{"compound": "tetragonal magnesium cadmium lead oxide Mg₂CdPbO₄", "space_group": "No. 99", "method": "LDA+U", "computed bandgap energy [eV]": 0.16}
{"compound": "hexagonal niobium arsenide NbAs", "space_group": "No. 194", "method": "revPBE", "computed bandgap energy [eV]": 0.00, "expt.": "NbAs (I41md): band gap 0 eV (a metal, no gap)"}
{"compound": "tetragonal ordered PbS₀.₅Se₀.₅", "space_group": "No. 123", "system": "at 1 GPa", "method": "r²SCAN", "computed bandgap energy [eV]": 0.50, "expt.": "PbS0.5Se0.5 (alloy, Fm-3m) at ambient pressure: band gap 0.33 eV (300 K)"}
{"compound": "AsSbI₆", "system": "sheet", "method": "HSE06", "computed bandgap energy [eV]": 2.69}
{"compound": "10H-SiC", "space_group": "No. 156", "system": "at 10 GPa", "method": "r²SCAN", "computed bandgap energy [eV]": 2.39, "expt.": "SiC (2H, P63mc) at ambient pressure: band gap 3.3 eV (298 K, indirect, approximate)"}
{"compound": "orthorhombic Nb₂CuAl intermetallic", "space_group": "No. 47", "system": "-0.5% biaxial strain in the (001) plane", "method": "LAK", "computed bandgap energy [eV]": 0.00}
{"compound": "rhombohedral titanium oxide Ti₂O₃", "space_group": "No. 166", "system": "at 1.5 GPa", "method": "B3PW91", "remark": "doubtful: the step to a band edge, which was taken from another method's bands, may not hold here", "computed bandgap energy [eV]": 2.44, "expt.": "Ti2O3 (corundum, R-3c) at ambient pressure: band gap 0.2 eV (approximate, semiconducting phase below 390 K)"}
{"compound": "orthorhombic ordered W₀.₅Mo₀.₅", "space_group": "No. 65", "system": "-2% biaxial strain in the (100) plane", "method": "PBE", "computed bandgap energy [eV]": 0.00}
{"compound": "orthorhombic sodium oxide NaO", "space_group": "No. 71", "method": "r2SCAN+D3(BJ)", "computed bandgap energy [eV]": 2.56}
{"compound": "CrFeCl4", "space_group": "Cm", "system": "on the lattice of CrFeBr4", "method": "rev-vdW-DF2", "computed bandgap energy [eV]": 0.00}
{"compound": "cubic LuMg₃ intermetallic", "space_group": "No. 221", "method": "r²SCAN", "computed bandgap energy [eV]": 0.00}
{"compound": "Ge3Sb4", "space_group": "P63/m", "method": "HSE03", "computed bandgap energy [eV]": 0.00}